{"formula": "FeSi2", "sg": "P4/mmm", "case": "Na substituting for Fe, 12.5% Na", "xc": "MS-B86bl", "average DOS within approximately ±0.4 eV of the Fermi level [states/eV per atom]": 0.287, "degree of spin polarisation around E_F [%]": 43.60, "total magnetic moment per cell [μ_B]": 2.931, "max. atomic spin moment m_s [μ_B]": 0.751}
{"formula": "Al8CaFe4", "sg": "I4/mmm", "experiment": "ordered moment 0.714 μB (for Fe, 4 K, neutron powder diffraction)", "xc": "HSE06 hybrid DFT", "average DOS within approximately ±0.4 eV of the Fermi level [states/eV per atom]": 0.292, "degree of spin polarisation around E_F [%]": -22.65, "max. atomic spin moment m_s [μ_B]": 2.672}
{"formula": "RuO2", "sg": "Pa-3", "xc": "DFT (PBEsol)", "average DOS within approximately ±0.4 eV of the Fermi level [states/eV per atom]": 0.533}
{"formula": "CaMg6Y2", "sg": "P-31m", "xc": "r2SCAN meta-GGA", "average DOS within approximately ±0.4 eV of the Fermi level [states/eV per atom]": 0.808}
{"formula": "Rh3V", "sg": "Pm-3m", "xc": "OFR2", "average DOS within approximately ±0.4 eV of the Fermi level [states/eV per atom]": 0.721}
{"formula": "Al4NiSc", "sg": "P2_1/m", "case": "Al-site Ga (4-fold site), 1-in-16 replacement", "xc": "DFT (PBEsol)", "average DOS within approximately ±0.4 eV of the Fermi level [states/eV per atom]": 0.329}
{"formula": "NTi4", "sg": "Pm-3m", "xc": "DFT-LDA", "average DOS within approximately ±0.4 eV of the Fermi level [states/eV per atom]": 0.989}
{"formula": "Fe3Ni5Pd3Pt", "sg": "Pm", "xc": "MGGAC", "average DOS within approximately ±0.4 eV of the Fermi level [states/eV per atom]": 0.635, "degree of spin polarisation around E_F [%]": -56.75, "max. atomic spin moment m_s [μ_B]": 3.424}
{"formula": "B2Ir5Sc2V", "sg": "P4/mbm", "case": "Ir-site Ru (4-fold site), 1-in-20 replacement", "xc": "TM", "average DOS within approximately ±0.4 eV of the Fermi level [states/eV per atom]": 0.442, "degree of spin polarisation around E_F [%]": 30.43, "max. atomic spin moment m_s [μ_B]": 0.950}
{"formula": "Mg2HfIn", "sg": "P4/mmm", "case": "W substituting for Hf, 1 in 8", "xc": "HSE06 hybrid DFT", "average DOS within approximately ±0.4 eV of the Fermi level [states/eV per atom]": 0.333}
{"formula": "Cu3Ni13", "sg": "Amm2", "case": "Ni-site Li (site 2 of 7), 1-in-26 replacement", "xc": "DFT (PBEsol)", "average DOS within approximately ±0.4 eV of the Fermi level [states/eV per atom]": 1.395, "degree of spin polarisation around E_F [%]": -53.49, "total magnetic moment per cell [μ_B]": 13.17, "max. atomic spin moment m_s [μ_B]": 0.594}
{"formula": "Au5Ag6Ga", "sg": "Immm", "xc": "r2SCAN+SOC", "average DOS within approximately ±0.4 eV of the Fermi level [states/eV per atom]": 0.266}
{"formula": "LaMgSn", "sg": "P6_3/mmc", "case": "Mg-site Ag, 1-in-12 replacement", "xc": "r2SCAN+SOC", "average DOS within approximately ±0.4 eV of the Fermi level [states/eV per atom]": 0.505}
{"formula": "Ca2Cu4GaSi3", "sg": "P-4m2", "case": "neutral Cu monovacancy (site 3 of 3), periodic cell with 30 atoms", "xc": "HISS", "average DOS within approximately ±0.4 eV of the Fermi level [states/eV per atom]": 0.312}
{"formula": "La3Pt2Pd2Ge4", "sg": "Immm", "case": "neutral Pt-on-Ge antisite (3-fold site), 33-atom cell", "xc": "r2SCAN meta-GGA", "average DOS within approximately ±0.4 eV of the Fermi level [states/eV per atom]": 0.608}
{"formula": "Al6CoCu2Rh", "sg": "P3m1", "case": "neutral Co on the Al site (next to 6 Al, 4 Cu and 1 Rh), periodic cell with 30 atoms", "xc": "r2SCAN meta-GGA", "average DOS within approximately ±0.4 eV of the Fermi level [states/eV per atom]": 0.390, "degree of spin polarisation around E_F [%]": -4.82, "total magnetic moment per cell [μ_B]": 2.104, "max. atomic spin moment m_s [μ_B]": 1.903}